Computed values

Crystal, Space group, System, Method, Remark, Result, observed
FeSi-type RuSi, -, "(001) surface, 4.7 Å thick film", PBEsol, -, surface energy 2.3 J/m², -
Cu6GaSn, P-6m2, "Hg substituting for Ga, 1 in 6", PBEsol, -, density of states within about 0.4 eV of the Fermi level 0.283 states/eV per atom, -
diamond cubic Sn, -, -, PBEsol, doubtful, density of states within about 0.2 eV of the Fermi level 0.072 states/eV per atom, -
chalcopyrite CuInSe2, -, "(110) surface, 4.2 Å thick film", PBEsol, -, ionization potential 5.4 eV, "CuInSe2 (I-42d): ionisation energy = 5.65 eV (single crystal, (011) face, photoelectron spectroscopy)"
BaPbSO6, "F-43m, cubic", "(110) surface, 5.9 Å thick film", r2SCAN, "doubtful: the cells may differ in a second way, such as a distortion that only some of them made, so their differences needn't come from the stated change", density of states within about 0.2 eV of the Fermi level 1.349 states/eV per atom, -
Cs2FI, "P4/mbm, tetragonal", -, BLYP, -, energy of formation -2.3 eV per atom, -
CuSe, "F-43m, cubic", "(110) surface, 5.7 Å thick film", PBE+D3, doubtful: it includes the strain energy of another functional's geometry, surface energy 0.8 J/m², -
LaYTaNbO8, "C2, monoclinic", -, PBE, -, energy of formation -3.2 eV per atom, -
CsCl-type ZrRu, -, "Mn dopant on a Zr site, site fraction 1/16", PBE, -, density of states within about 0.4 eV of the Fermi level 0.356 states/eV per atom; spin polarisation near the Fermi level 7.63 %; net spin moment of the cell 4.639 μB; largest spin moment on one atom 3.904 μB, -
HfW, Pm-3m, "(110) surface, 9.3 Å film", r2SCAN, -, density of states within about 0.2 eV of the Fermi level 1.359 states/eV per atom, -
Li2CaSiO4, "I-42m, tetragonal", "(100) surface, 10.0 Å thick film", PBEsol, -, mean distance to the nearest neighbour 1.791 Å; distance between the film's outermost nuclei 9.335 Å; shortest distance between two atoms 1.620 Å, -
HfScN2, "P4/mmm, tetragonal", -, AM05, -, volume 11 Å³ per atom, -
ordered Mg0.5Zn0.5O, "Pmc21, orthorhombic", -, PBE+D3(BJ), -, energy of formation -2.1 eV per atom, -
PtSn4, "Ccce, orthorhombic", "(001) surface, 12.8 Å thick film", PBEsol, -, mean distance to the nearest neighbour 2.695 Å; distance between the film's outermost nuclei 11.56 Å; shortest distance between two atoms 2.634 Å, -
EuCuAs, "P63/mmc, hexagonal", "neutral Cu-on-As antisite defect, 24-atom supercell", LDA, -, net spin moment of the cell 56.26 μB; largest spin moment on one atom 6.550 μB, -
NiPS3, "C2/m, monoclinic", -, rev-vdW-DF2, -, computed widest gap near the Fermi level 0.362 eV; computed gap between filled and empty levels 0.362 eV, "band gap = 1.6 eV (monoclinic, approximate)"
NiAl3, "Pnma, orthorhombic", "(010) surface, 11.0 Å thick film", PBEsol, -, surface energy 1.7 J/m², -
Cd2HgTe3, "I-4m2, tetragonal", "neutral Cd vacancy, 30-atom supercell", r2SCAN, -, mean outward shift of the defect site's first shell of neighbours -0.241 Å; largest shift of a host atom 0.255 Å, -
HfSnPt2S8, "C2/m, monoclinic", -, LDA, doubtful: it includes the strain energy of another functional's geometry, energy of formation -0.8 eV per atom, -
Y2CdZrO6, "P21/c, monoclinic", -, PBE, -, energy of formation -2.9 eV per atom, -
ordered In0.5Ga0.5S0.5Se0.5, "R3m, rhombohedral", "atomically thin sheet, 3 layers thick", rSCAN, doubtful, ionization potential 6.5 eV, -
ordered TiNCl0.5Br0.5, -, "neutral Ti vacancy (site 2 of 2) in a sheet, 24-site supercell, all Δμ = 0 relative to the elemental phases", MACE-MPA-0 (machine-learned potential), -, defect formation energy 8.1 eV, -
ordered ThSi0.5Ge0.5, "Pmc21, orthorhombic", "(010) surface, 5.9 Å thick film", r2SCAN, -, work function 3.1 eV, -
TlScS2, P63/mmc, "Sn substituting for Sc, under +1% of biaxial strain in the (0001) plane, 1 in 8", HSE03, -, computed gap between filled and empty levels 0.000 eV, -